{"formula": "La2Zn2GeIn", "sg": "#38", "xc": "HSE12s", "calculated band gap E_g [eV]": 0.00}
{"formula": "Sc2GaN3", "sg": "#139", "xc": "ωB97X", "calculated band gap E_g [eV]": 6.33}
{"formula": "ordered Cd0.5Hg0.25Zn0.25S0.25Te0.75", "sg": "#38", "xc": "GGA-PBEsol", "calculated band gap E_g [eV]": 0.00}
{"formula": "AlNb2C2", "sg": "#71", "xc": "PBEsol+DMFT", "calculated band gap E_g [eV]": 0.00}
{"formula": "W2IrNi", "sg": "#25", "case": "+3% [100] uniaxial strain", "xc": "HSE", "calculated band gap E_g [eV]": 0.00}
{"formula": "La2Y2O4TeSe", "sg": "#38", "case": "(001)-plane biaxial strain: +2%", "xc": "LC-ωPBE", "calculated band gap E_g [eV]": 7.26}
{"formula": "BiSI (bismuth sulfoiodide)", "sg": "#12", "xc": "HSE06+D3(BJ)", "calculated band gap E_g [eV]": 2.12, "observed": "BiSI (Pnma): band gap 1.63 eV (band-edge photoluminescence peak at room temperature)"}
{"formula": "SrCaO4", "sg": "P2/c", "xc": "DD-RSH-CAM", "calculated band gap E_g [eV]": 7.70}